{"compound": "Pd6In3Hf2Ga", "space_group": "Cmmm", "method": "PBEsol", "longitudinal sound velocity vl (polycrystalline) [km s⁻¹]": 4.136, "polycrystalline shear wave velocity [km s⁻¹]": 1.846, "θD^el [K]": 241.3}
{"compound": "Mo-W compound Mo₅W", "space_group": "Cmmm, no. 65", "method": "LDA", "DOS within ~0.4 eV of EF [states/eV per atom]": 0.631}
{"compound": "yttrium scandium nitride YScN₂", "space_group": "P3m1, no. 156", "method": "PBEsol", "average volume per atom [Å3/atom]": 12.7}
{"compound": "Ba2HgS2Br2", "space_group": "C2/m", "method": "HISS+SOC", "G_Hill [GPa]": 4.41, "Hill-averaged Young's modulus [GPa]": 11.65, "highest phonon frequency at q = 0 for the cell used in the calculation [1/cm]": 388.2, "Poisson's ratio νH in the Hill approximation": 0.322, "longitudinal sound velocity vl (polycrystalline) [km s⁻¹]": 1.978, "polycrystalline shear wave velocity [km s⁻¹]": 1.013}
{"compound": "strontium peroxide", "space_group": "Cmcm, no. 63", "method": "HSE06", "theoretical Eg (direct) [eV]": 4.816}
{"compound": "Mg-Zr-Ir-In compound MgZrIrIn", "space_group": "F4̄3m, no. 216", "method": "PET-OMat-S (machine-learned potential)", "average volume per atom [Å3/atom]": 18.2}
{"compound": "Nb-Pt compound NbPt", "space_group": "Amm2, no. 38", "method": "r2SCAN", "remark": "without LO-TO splitting", "highest Γ-point phonon frequency [1/cm]": 213}
{"compound": "molybdenum silicide Mo₅Si", "space_group": "Cmmm, no. 65", "method": "vdW-DF3-opt1", "formation energy per atom [eV atom⁻¹]": -0.05}
{"compound": "PbBe₇S₅Se₃", "space_group": "P3m1, no. 156", "method": "HSE06", "formation energy per atom [eV atom⁻¹]": -0.92}
{"compound": "Pd-Pt-Ag-Ga compound PdPtAgGa", "space_group": "I4/mmm, no. 139", "system": "(001) in-plane biaxial strain of +2%", "method": "r2SCAN", "a-axis length [Å]": 4.208, "c-axis lattice parameter [Å]": 13.98, "ρ [g cm⁻³]": 12.85, "mean nearest-neighbour distance [Å]": 2.659, "smallest first-neighbour distance of palladium [Å]": 2.621, "first-shell Pd bond distance (max.) [Å]": 3.055}
{"compound": "scandium lead tantalum oxide ScPb₂TaO₆", "space_group": "Amm2, no. 38", "method": "PBEsol", "formation energy per atom [eV atom⁻¹]": -2.41}
{"compound": "Na2MgC2O6", "space_group": "R-3m", "method": "AM05", "harmonic mean of the directional hole effective masses [m_0]": 1.721}
{"compound": "SrRhGa", "space_group": "P4/nmm", "system": "-1.5% biaxial strain in the (001) plane", "method": "AM05", "average volume per atom [Å3/atom]": 23.2}
{"compound": "Hg₇Se₆Te", "space_group": "R3m, no. 160", "method": "Stillinger-Weber (force field)", "bulk elastic modulus [GPa]": 49}
{"compound": "hafnium boride Hf₃B₄", "space_group": "Immm, no. 71", "method": "PBEsol", "remark": "without LO-TO splitting", "highest Γ-point phonon frequency [1/cm]": 742}
{"compound": "magnesium sulphate", "space_group": "Pmn2₁, no. 31", "method": "r2SCAN+D4", "remark": "doubtful: it includes the strain energy of another functional's geometry", "energy relative to the Cmcm phase [meV atom⁻¹]": 26.75}
{"compound": "Hg2Ge2P3As", "space_group": "C2", "method": "r2SCAN", "average volume per atom [Å3/atom]": 23.1}
{"compound": "cubic perovskite RbZnF3", "space_group": "Pm-3m", "method": "LDA", "formation energy per atom [eV atom⁻¹]": -2.92}
{"compound": "KGeP", "space_group": "P3m1, no. 156", "method": "r2SCAN", "average volume per atom [Å3/atom]": 25.2}
{"compound": "yttrium aluminum silicide Y₂AlSi₂", "space_group": "Immm, no. 71", "method": "r2SCAN", "a-axis length [Å]": 4.077, "lattice parameter b [Å]": 5.710, "c-axis lattice parameter [Å]": 8.750, "ρ [g cm⁻³]": 4.255, "mean nearest-neighbour distance [Å]": 2.686, "experimental value": "a = 4.05, b = 5.748, c = 8.663 Å (diffraction, on the paper's own axes)"}
{"compound": "Ba-Ag-Sn compound BaAgSn₃", "space_group": "I4mm, no. 107", "method": "r2SCAN", "remark": "without LO-TO splitting", "highest Γ-point phonon frequency [1/cm]": 158}
{"compound": "potassium magnesium cadmium antimonide K₂MgCdSb₂", "space_group": "P4̄m2, no. 115", "method": "WC", "effective mass of electrons [m_0]": 0.12}
{"compound": "zirconium vanadium tin germanide Zr₄V₄SnGe₃", "space_group": "I4mm, no. 107", "method": "HSE12s", "DOS within ~0.4 eV of EF [states/eV per atom]": 0.349, "ZrVSn–ZrVGe mixing energy (P4/nmm endmembers as reference) [meV atom⁻¹]": 17.70}
{"compound": "Mg-Ir-Ga compound MgIr₂Ga", "space_group": "P4/mmm, no. 123", "system": "(100) in-plane biaxial strain of +1.5%", "method": "PBEsol", "remark": "without LO-TO splitting", "highest Γ-point phonon frequency [1/cm]": 359}